Computed values

* rhombohedral Pb2NI [R-3m, rhombohedral]: SevenNet-0 (machine-learned potential) shear modulus (Hill average) 10.18 GPa, Young's modulus (Hill average) 28.53 GPa, elastic constant C11 58.56 GPa, elastic constant C12 42.16 GPa, elastic constant C13 38.76 GPa, elastic constant C33 78.43 GPa
* monoclinic ordered Ta0.5Nb0.5VO5 [Pm, monoclinic]: TPSS mean electron mass 0.77 m_e
* tetragonal Li2CoCuO4 [I-4m2, tetragonal]: PET-OMat-S (machine-learned potential) elastic constant C44 82.19 GPa, Poisson's ratio (Hill average) 0.234, longitudinal speed of sound in a polycrystal 6.649 km/s, transverse speed of sound in a polycrystal 3.919 km/s, elastic Debye temperature 630.1 K
* trigonal Pd4Au3Ag2Sn3 [P-3m1, trigonal], biaxially strained by +1.2% in the (11-20) plane: DFT-r2SCAN volume 17.8 Å³/atom
* orthorhombic Mn2PbO4 [Ama2, orthorhombic]: PBE+U energy of formation -1.66 eV/atom
* rhombohedral Hf2Ta3C5 [R-3m, rhombohedral], pressure: 4.5 GPa: DFT-PBE volume 11.5 Å³/atom
* In3GaSe3S, sheet, -1.5% biaxial strain in its plane: DFT-PBE (remark: doubtful) electron affinity 4.11 eV
* GeS, sheet: DFT-PBE (remark: doubtful: it relaxed to a cell whose proportions differ from the given one's by over 8%; without LO-TO splitting) top optical phonon 335 cm-1
* YAl2 [Fd-3m], +1% biaxial strain in the (001) plane: PET-MAD-S 1.6 (machine-learned potential) volume 20.6 Å³/atom
* cubic Ti3AlN [Pm-3m, cubic], biaxially strained by +0.75% in the (001) plane: DFT-r2SCAN volume 14.0 Å³/atom
* monoclinic V3Mn3Sn2 [Pm, monoclinic]: revPBE (remark: doubtful) net moment 0.55 μB/atom
* tetragonal Ga2AlP3 [I-4m2, tetragonal], pressure: 4 GPa: PBE0@PBE calculated smallest direct gap 3.127 eV
* alpha-CdSO4 [Pmn21], +2% biaxial strain in the (100) plane: PET-OMat-S (machine-learned potential) volume 13.4 Å³/atom; vs expt.: unstrained CdSO4 (Pmn21): volume = 12.12 Å³/atom (diffraction)
* trigonal ordered CuGa0.5Al0.5O2 [P-3m1, trigonal]: SCAN (remark: doubtful) hole mass (harmonic mean over directions) 7.418 m_e
* Li8PtO6 [R-3]: DFT-PBEsol static permittivity 10.3
* tetragonal In2GaAs3 [I-4m2, tetragonal], biaxially strained by +3% in the (001) plane: PBE+D3 volume 28.2 Å³/atom